* LiCa4B3N6 [Im-3m]: r2SCAN theoretical band-gap energy 2.73 eV
* MoGaAs [Fmm2], neutral molybdenum vacancy defect (v_Mo), under +0.8% of biaxial strain in the (110) plane, 27-atom cell: PBEsol density of states within about 0.4 eV of the Fermi energy 0.295 states/eV per atom
* (11-20)-oriented Li3LaCSe surface [P3m1], 8.1 Å film: PBE electron affinity χ 2.10 eV
* (001)-oriented MnP-type WP surface, 6.2 Å film: vdW-DF-cx theoretical band-gap energy 0.00 eV [experimental value: bulk WP (Pnma): band gap 0 eV (a metal, no gap)]
* Cd4Hg2SSe5 [P3m1]: PBE unit-cell parameter a 4.361 angstrom, c-axis lattice parameter 21.40 angstrom
* (10-10)-oriented hexagonal close-packed Pd surface, 14.1 Å film: PW91 (remark: doubtful: it includes the strain energy of another functional's geometry) specific surface energy 1.39 J/m^2 [experimental value: Pd (fcc, Fm-3m): mean surface energy 2.1 J/m²]
* beta-NaFeO2-type ZnGeN2: HSE06@PBE theoretical band-gap energy 3.00 eV [experimental value: band gap 3.4 eV (direct)]
* 3R-MoSe2 [R3m], arsenic on the selenium site (As_Se) (site 1 of 2), under -0.75% of biaxial strain in the (0001) plane, 1 in 24: LDA (remark: doubtful: it includes the strain energy of another functional's geometry) substitution energy E_sub 1.35 eV
* InAlS3 [R32], tin on the indium site (Sn_In), 1 in 6: PBE (remark: doubtful) net magnetic moment of the simulation cell (spin only) 0.247 μ_B, largest on-site spin moment 0.059 μ_B
* ZnSiO3 [C2/m]: PBEsol (remark: doubtful) direction-averaged hole mass mh (harmonic mean) 1.160 m_0
* Zr3Si3N8 [R-3m]: MACE-MPA-0 (machine-learned potential) cell volume per atom 11.2 Å^3/atom
* Bh CoPt [P-6m2], (11-20) surface, 5.4 Å film: PBEsol vacuum work function 5.05 eV
* Ti2SnO6 [C222]: PBE average electron effective mass 1.57 m_0
* InAlO3 [C2/m]: PBEsol average electron effective mass 0.29 m_0
* (10-10)-oriented PtFe surface [R-3m], 6.3 Å film: PBE vacuum work function 4.95 eV
* (11-20)-oriented InAl2P2As surface [P3m1], 10.0 Å film: MACE-MPA-0 (machine-learned potential) specific surface energy 0.64 J/m^2